Simulation summary

When 8H-silicon carbide (-0.8% biaxial strain in the (11-20) plane) is calculated with EDIP (force field), the mean atomic volume is 10.3 Å^3/atom. Experiment gives unstrained SiC (8-layer polytype, P63mc) a volume of 10.34 Å³/atom (diffraction).

We ran rVV10 on C14H8S2 [No. 14] and found that its mean atomic volume is 10.8 Å^3/atom. As measured, C14H8S2 (P21/c) has a volume of 11.53 Å³/atom (293 K, diffraction).

We ran r2SCAN on NbMoW2Ru4Co8 [No. 107] (at 7.5 GPa) and found that its mean atomic volume is 12.1 Å^3/atom.

When ordered TlBr0.8I0.2 [No. 12] (+3% biaxial strain in the (001) plane) is calculated with PBEsol, the mean atomic volume is 37.0 Å^3/atom.

When NbVTi4Si2C8 [Pm] is calculated with r2SCAN, the mean atomic volume is 12.3 Å^3/atom.

When Ag6AsPO8 [No. 146] (-1.5% biaxial strain in the (10-10) plane) is calculated with PBEsol, the mean atomic volume is 13.7 Å^3/atom.

We ran PBEsol on Li5HF4 [No. 166] (+1.5% biaxial strain in the (0001) plane) and found that its mean atomic volume is 8.2 Å^3/atom.

We ran HSE06 on Hf2Pd3Au4 [No. 12] (+2.4% uniaxial strain along [010]) and found that its mean atomic volume is 17.0 Å^3/atom.

We ran PET-MAD-S 1.6 (machine-learned potential) on Sr2Pd3CdBi4 [No. 115] and found that its mean atomic volume is 26.5 Å^3/atom.

We ran PBEsol on MgHf4N5 [I4/m] and found that its mean atomic volume is 11.1 Å^3/atom.

When RbMnBi [No. 129] is calculated with LDA, the mean atomic volume is 29.4 Å^3/atom.

We ran HISS on La4AsTe7 [No. 115] and found that its mean atomic volume is 30.9 Å^3/atom.